DFT results

| formula | space group | case | functional | atomic volume [Å3/atom] | experimental value |
|---|---|---|---|---|---|
| LiLaMgAs2 | Pmmm | at 5 GPa | SevenNet-0 (machine-learned potential) | 20.5 | - |
| GeSi2N4 | R3m | - | r²SCAN | 8.8 | - |
| Li$_{2}$Br$_{3}$ | #167 | under 6 GPa | PET-OMat-S (machine-learned potential) | 19.7 | - |
| ZnGa$_{2}$O$_{4}$ spinel | - | - | LDA | 10.2 | - |
| PdCo$_{3}$ | #123 | - | PET-OMat-S (machine-learned potential) | 12.1 | - |
| Ru$_{2}$Rh | #15 | - | PBE | 13.8 | - |
| Nb$_{2}$O$_{5}$ | #59 | biaxial ε$_{∥}$ = +1.5%, (010) plane | SevenNet-0+D3(BJ) (machine-learned potential) | 14.7 | unstrained Nb2O5 (C2/c): volume 11.91 Å³/atom (diffraction) |
| theta-TaN | P-6m2 | - | PET-OMat-S (machine-learned potential) | 11.0 | volume 10.78 Å³/atom (diffraction) |
| stishovite (SiO$_{2}$) | #136 | uniaxial strain ε = -3.6% along [110] | BKS (force field) | 7.5 | unstrained SiO2 (P42/mnm): volume 7.75 Å³/atom (diffraction) |
| MnP-type CrP | Pnma | - | PBE | 12.2 | volume 12.47 Å³/atom (diffraction) |
| HfNiSi$_{4}$ | #38 | under 4 GPa | PET-MAD-S 1.6 (machine-learned potential) | 13.6 | - |
| AuTe2Cl | Cmcm | -0.5% uniaxial strain along [100] | PBE | 28.2 | unstrained AuTe2Cl (Cmcm): volume 26.16 Å³/atom (diffraction) |
| HfZrN2 | P-6m2 | - | PET-OMat-S (machine-learned potential) | 11.9 | - |
| ordered W$_{0.5}$Mo$_{0.5}$ | #65 | biaxial ε$_{∥}$ = -1.5%, (010) plane | PW91 | 15.7 | - |
| simple cubic Sn | - | - | PBEsol | 27.9 | Sn (I41/amd): volume 27.06 Å³/atom (298 K, diffraction) |
| AgNbO3 | Cmcm | - | PBEsol | 11.9 | AgNbO3 (Pbcm): volume 12.15 Å³/atom (292 K, diffraction) |
| PF$_{5}$ | #194 | - | rev-vdW-DF2 | 13.1 | - |
| ordered Ta$_{0.5}$Nb$_{0.5}$ | #129 | biaxial ε$_{∥}$ = -1%, (001) plane | PET-OMAD-S (machine-learned potential) | 17.5 | - |
| SiWO$_{5}$ | #107 | under 6 GPa | PBE+D3(BJ)+SOC | 14.3 | - |
| zinc-blende CdSe | - | - | Stillinger-Weber (force field) | 27.7 | CdSe (P63mc): volume 28.05 Å³/atom (diffraction) |
| ordered GaSb$_{0.75}$As$_{0.25}$ | #215 | uniaxial strain ε = -2% along [001] | SevenNet-l3i5 (machine-learned potential) | 27.8 | - |
| Sr2HfRuO6 | I4/m | -1% biaxial strain in the (100) plane | PBE | 13.0 | - |
| Cd2Zn8S8TeSe | Pm | - | PBEsol | 21.4 | - |
| rhombohedral hafnium niobium oxide (HfNbO4) | R-3m | - | RPBE+U | 11.0 | - |